DFT results

formula  symmetry  method  result  measured
RaSrGe (radium strontium germanide)  Pnma, No. 62  r²SCAN  atomic volume 38.3 Å^3/atom  -
ZnRh₈GeSi₂  Pm, No. 6  r²SCAN  ρ_calc 10.51 g/cm³; decomposition energy ΔEd (compound minus competing phases) 35 meV per atom; cohesive energy of the solid 5.39 eV atom⁻¹; density of states at the Fermi level 0.64 per eV per atom  -
Zn₂MgNF₃  P4/mmm, No. 123  r²SCAN  formation energy per atom -2.07 eV atom⁻¹  -
ScAlO₃ (scandium aluminum oxide)  Pbca, No. 61  r²SCAN  K0 160 GPa  ScAlO3 (Pnma): bulk modulus 218 GPa (isothermal equation of state from diffraction to 5.2 GPa)